Computed values

GaYGe2 (P4/mmm, tetragonal) by PBEsol => volume 19.0 Å³/atom
PtTaSe4 (P-3m1, trigonal), 2/2 superlattice by HSE06+D3(BJ) => density of states within about 0.4 eV of the Fermi energy 0.243 states/eV per atom
TlCaSeBr (R3m, rhombohedral) by MVS => average electron effective mass 1.01 mₑ
ordered Ba0.75Sr0.25CaSn0.5Si0.5 (Pm, monoclinic), 1/1 superlattice by r2SCAN (remark: doubtful) => directionally averaged hole effective mass (harmonic mean) 0.903 mₑ
CuAu2 (Cmcm, orthorhombic) by EAM (force field) (remark: doubtful: it relaxed to a cell whose proportions differ from the given one's by over 8%) => volume 15.3 Å³/atom
MnCdSe2 (P-6m2), 2 + 2 superlattice by r2SCAN (remark: not the ground state) => net magnetic moment μ 1.25 μB per atom
MgAl2Se4 (I-4) by r2SCAN (remark: doubtful) => directionally averaged hole effective mass (harmonic mean) 1.327 mₑ
PNCl2 (dichlorophosphazene) (Cmc21, orthorhombic) by PET-MAD-S 1.6+D3(BJ) (machine-learned potential) => volume 22.6 Å³/atom [experimental value: PNCl2 (Pnma): volume = 23.65 Å³/atom (diffraction)]
Hf2HgN (P63/mmc) by LDA => volume 15.5 Å³/atom
RhCaSi (P4/nmm, tetragonal) by PBEsol => volume 19.2 Å³/atom
delta-Ni3Ta by PBEsol => volume 11.9 Å³/atom [experimental value: volume = 12.34 Å³/atom (diffraction)]
Al4RhPd (P4/mmm, tetragonal), 1/1 superlattice by r2SCAN => E_form -0.68 eV atom⁻¹